{"compound": "CaMn2As2", "space_group": "P-3m1, trigonal", "system": "ε_biax = +3% in the (0001) plane", "method": "SevenNet-l3i5 (machine-learned potential)", "remark": "not the ground state", "energy relative to the unstrained cell [meV/atom]": 10.03, "mean in-plane stress, positive in tension [GPa]": 2.482}
{"compound": "BaCaF2Br2", "space_group": "P4mm, tetragonal", "method": "HSE06 hybrid DFT", "calculated band gap [eV]": 5.79}
{"compound": "InAl2N3", "space_group": "P3m1, trigonal", "system": "ε_biax = +1.5% in the (10-10) plane", "method": "r2SCAN meta-GGA", "energy relative to the unstrained cell [meV/atom]": 6.043, "mean in-plane stress, positive in tension [GPa]": 5.283}
{"compound": "Cu2SiS2Te", "space_group": "Imm2, orthorhombic", "system": "pressure: 12 GPa", "method": "DFT (PBEsol)", "calculated band gap [eV]": 0.60}
{"compound": "NaAlSe2", "space_group": "C2/c, monoclinic", "system": "(001) plane strained biaxially by +1.6%, remaining dimensions unchanged", "method": "HSE06 hybrid DFT", "remark": "without LO-TO splitting", "highest zone-center phonon [cm-1]": 426}
{"compound": "YNi3Al2", "space_group": "Cmmm, orthorhombic", "system": "lattice fixed to that of YNi3Ga2", "method": "r2SCAN meta-GGA", "electron-phonon coupling constant λ": 0.404, "electrons' mean free path at 300 K [nm]": 6.599}
{"compound": "aluminum thiophosphate", "space_group": "I-4, tetragonal", "method": "rSCAN", "volume [Å³/atom]": 22.6, "measured": "AlPS4 (P222): volume 23.99 Å³/atom (diffraction)"}
{"compound": "NaLiZrSe3", "space_group": "C2/m, monoclinic", "system": "ε_biax = +1.6% in the (001) plane", "method": "r2SCAN meta-GGA", "remark": "without LO-TO splitting", "highest zone-center phonon [cm-1]": 277}
{"compound": "Mg5CdO6", "space_group": "P-6m2, hexagonal", "method": "mBJ", "median energy of the optical transitions [eV]": 12.62}
{"compound": "Mg6TiO8", "space_group": "Fm-3m, cubic", "system": "+1.5% [001] uniaxial strain, lateral dimensions fixed", "method": "HSE06 hybrid DFT", "mean distance to the nearest neighbour [Å]": 2.033, "shortest distance from O to its first shell of neighbours [Å]": 1.945, "longest distance from O to its first shell of neighbours [Å]": 2.143}
{"compound": "MgO", "space_group": "P3m1", "system": "on the lattice of ZnO", "method": "r2SCAN meta-GGA", "calculated smallest direct gap [eV]": 4.364, "measured": "unstrained MgO (rock-salt, Fm-3m): band gap 7.8 eV (approximate)"}
{"compound": "Li2BaCaSb2", "space_group": "P-3m1, trigonal", "method": "DFT (PBEsol)", "remark": "doubtful: the gap is so narrow that the bands may be inverted", "hole mass (harmonic mean over directions) [m_e]": 0.152}
{"compound": "ZrHfNbN3", "space_group": "P3m1, trigonal", "system": "ε_biax = -1.5% in the (0001) plane", "method": "DFT-LDA", "density of states within about 0.2 eV of the Fermi level [states/eV per atom]": 0.335, "energy relative to the unstrained cell [meV/atom]": 8.173, "mean in-plane stress, positive in tension [GPa]": -7.649}
{"compound": "Ga4Al2BSb7", "space_group": "R3m, rhombohedral", "method": "DFT (PBEsol)", "calculated band gap [eV]": 0.00}
{"compound": "Ta3Mo", "space_group": "Immm, orthorhombic", "method": "PBEsol+DMFT", "largest lasting moment of a d shell in the paramagnet [μB]": 0.085, "largest instantaneous moment of a d shell [μB]": 1.708, "mass enhancement of the quasiparticles": 1.019}
{"compound": "NbWSi", "space_group": "Pnma, orthorhombic", "system": "lattice fixed to that of HfWSi", "method": "DFT (PBEsol)", "remark": "without LO-TO splitting", "highest zone-center phonon [cm-1]": 418}
{"compound": "AgCu3Al2", "space_group": "P3m1, trigonal", "method": "EAM (force field)", "remark": "without LO-TO splitting", "highest zone-center phonon [cm-1]": 277}
{"compound": "Hf3TaAl2", "space_group": "P-3m1", "method": "DFT (PBEsol)", "density of states within about 0.4 eV of the Fermi level [states/eV per atom]": 0.773, "highest zone-centre vibration of the computed cell [cm⁻¹]": 316.0}
{"compound": "RbAcSeTe", "space_group": "R3m", "system": "on the lattice of KAcSeTe", "method": "HSE03", "calculated smallest direct gap [eV]": 2.879}
{"compound": "Sr4SbPBr2", "space_group": "I-4m2, tetragonal", "method": "DFT-LDA", "bulk modulus [GPa]": 34}
{"compound": "TiCu2Al", "space_group": "Fm-3m", "method": "r2SCAN meta-GGA", "formation energy [eV/atom]": -0.34}
{"compound": "MgTiN2", "space_group": "I41/amd, tetragonal", "system": "lattice fixed to that of MgTaN2", "method": "r2SCAN meta-GGA", "mean distance to the nearest neighbour [Å]": 2.098, "mean distance from the Ti site to its 6 nearest neighbours [Å]": 2.126}
{"compound": "MgCd3S4", "space_group": "P3m1", "system": "-1.5% uniaxial strain along [0001]", "method": "r2SCAN meta-GGA", "remark": "without LO-TO splitting", "highest zone-center phonon [cm-1]": 363}
{"compound": "TiNbAgAl5", "space_group": "P4/mmm, tetragonal", "method": "vdW-DF-C09", "density of states within about 0.2 eV of the Fermi level [states/eV per atom]": 0.760}
{"compound": "MoNiCuAl", "space_group": "F-43m", "method": "DFT-LDA", "calculated band gap [eV]": 0.00}
{"compound": "Au2CdGeTe4", "space_group": "I-4, tetragonal", "method": "SevenNet-l3i5 (machine-learned potential)", "bulk modulus [GPa]": 44}
{"compound": "LaZnPO", "space_group": "R-3m, rhombohedral", "method": "DFT (PBEsol)", "bulk modulus [GPa]": 101}
{"compound": "BaSb", "space_group": "P-6m2, hexagonal", "method": "DFT-LDA", "volume [Å³/atom]": 40.3}
{"compound": "PbFe2I6", "space_group": "C2/m, monoclinic", "method": "r2SCAN+rVV10", "formation energy [eV/atom]": -0.70, "measured": "PbFe2I6 (phase not stated): formation enthalpy -425.1 kJ/mol, or -0.4895 eV/atom"}
{"compound": "CaMgPd2Zn", "space_group": "I-4m2, tetragonal", "method": "r2SCAN meta-GGA", "density of states within about 0.2 eV of the Fermi level [states/eV per atom]": 0.340, "Drude plasma energy (mean over directions) [eV]": 5.327, "Drude plasma energy (in the basal plane) [eV]": 5.267, "Drude plasma energy (along c) [eV]": 5.447, "resistivity times mean free path, ρλ (mean over directions) [10⁻¹⁶ Ω m²]": 14.90, "resistivity times mean free path, ρλ (in the basal plane) [10⁻¹⁶ Ω m²]": 15.46}
{"compound": "AcAg2BS4", "space_group": "I222, orthorhombic", "system": "uniaxial strain ∥ [100]: -1.2%", "method": "HSE06 hybrid DFT", "volume [Å³/atom]": 20.1}
{"compound": "LiCdPTe4", "space_group": "I-4, tetragonal", "system": "-2.4% [110] uniaxial strain, lateral dimensions fixed", "method": "HSE06 hybrid DFT", "remark": "without LO-TO splitting", "highest zone-center phonon [cm-1]": 377}